We ran AM05+SOC on Cu₂Al₃ (I4/mmm, No. 139) and found that its calculated bandgap energy is 0.0 eV.

We ran HSE12 on BaSrSn (F-43m) and found that its calculated bandgap energy is 0.9 eV.

When SrCaAl₂Si₂O₈F₂ (C2, No. 5) is calculated with evGW0@r²SCAN, the calculated bandgap energy is 8.4 eV.

When CuHg₂AlS₄ (I4̄2m, No. 121) is calculated with DFT (LDA), the calculated bandgap energy is 0.3 eV.

When Ca₃MgCu₂ (P4/mmm, No. 123) (+1% biaxial strain in (100), no Poisson relaxation) is calculated with DFT-PBEsol, the calculated bandgap energy is 0.0 eV.

We ran r²SCAN+D3(BJ) on La₂In₂O₂Se₃S (Pmc2₁, No. 26) and found that its calculated bandgap energy is 1.4 eV.

We ran DFT-HSE06 on Co₂PdSn₄ (R3̄m, No. 166) (+2.25% biaxial strain parallel to (0001)) and found that its calculated bandgap energy is 0.0 eV.

We ran DFT-HSE06 on Sn6STe5 (P-3m1) (on the lattice of Pb6STe5) and found that its calculated bandgap energy is 0.4 eV.

When AlIn3SbAs3 (Pm) is calculated with DFT-HSE06, the calculated bandgap energy is 0.3 eV.

When Ta₂TiW₃ (Cmmm, No. 65) is calculated with optB88-vdW, the calculated bandgap energy is 0.0 eV.

When In₃Te₄ (R3̄m, No. 166) (-1% biaxial strain parallel to (0001)) is calculated with HISS, the calculated bandgap energy is 0.0 eV.

We ran DFT-PBEsol on Co₂NiSi₃P₆ (C2, No. 5) (+1.2% biaxial strain parallel to (010)) and found that its calculated bandgap energy is 0.0 eV.

We ran DFT (LDA) on WVSiN (Pmm2, No. 25) and found that its calculated bandgap energy is 0.0 eV.

When La₄SnPb₃O₄ (I4mm, No. 107) is calculated with GAM, the calculated bandgap energy is 0.0 eV.

We ran HSE12s on In₂Ga₃As₅ (Imm2, No. 44) and found that its calculated bandgap energy is 0.8 eV. Measurements on Ga0.6In0.4As (alloy, F-43m) find a band gap of 0.9 eV (polycrystal, direct, n-type, extrapolated to 0 K, optical absorption).

When Ca₃SiO (Imma, No. 74) (constrained to the Sr₃SiO lattice) is calculated with N12-SX, the calculated bandgap energy is 0.8 eV. When unstrained Ca3SiO (Imma) is measured, the band gap is 0.87 eV (powder, diffuse reflectance).

We ran DFT-HSE06 on Ti₃Mo₃PtAl (R3, No. 146) and found that its calculated bandgap energy is 0.0 eV.

When Cd₃Mg₂SeTe₄ (I4̄m2, No. 119) is calculated with LDA (VWN), the calculated bandgap energy is 0.8 eV.

When FePt₃B₂ (Fmm2, No. 42) (constrained to the FeNi₃B₂ lattice) is calculated with r²SCAN-L, the calculated bandgap energy is 0.0 eV.

We ran HISS+SOC on Cu2CdSiSe2Te2 (C2) and found that its calculated bandgap energy is 1.7 eV.

We ran DFT-r2SCAN on CsKRb₂Mg₄Sb₄ (I4mm, No. 107) and found that its calculated bandgap energy is 1.5 eV.

When RbKNaSb (F4̄3m, No. 216) is calculated with DFT-r2SCAN, the calculated bandgap energy is 1.3 eV.

When AlGaTe₃ (Cc, No. 9) (-2% biaxial strain parallel to (100)) is calculated with DFT-HSE06, the calculated bandgap energy is 1.2 eV.

When YIn₂Te₂S₂ (Cm, No. 8) is calculated with DFT-HSE06, the calculated bandgap energy is 0.0 eV.

We ran DFT-r2SCAN on ZrAg2Ga (I4/mmm) and found that its calculated bandgap energy is 0.0 eV.

We ran DFT-r2SCAN on Pb₄MgSe₂Te₃ (R3m, No. 160) and found that its calculated bandgap energy is 0.8 eV.

When LiAgZnSiSe4 (I-4) is calculated with DFT-HSE06, the calculated bandgap energy is 2.1 eV.

We ran DSH on ScGaAl₂N₄ (Pmm2, No. 25) (+1.5% biaxial strain parallel to (001)) and found that its calculated bandgap energy is 4.4 eV.

We ran PBEsol+SOC on YAuIn₅ (P4/mmm, No. 123) and found that its calculated bandgap energy is 0.0 eV.

We ran vdW-DF3-opt1 on AlPSiS (P3m1, No. 156) and found that its calculated bandgap energy is 1.0 eV.

We ran DFT-HSE06 on Sr3Lu2O5Te (P4/mmm) (on the lattice of Sr3Sc2O5Te) and found that its calculated bandgap energy is 3.1 eV.

When NaRhS2 (P-3m1) is calculated with r²SCANh, the calculated bandgap energy is 1.9 eV.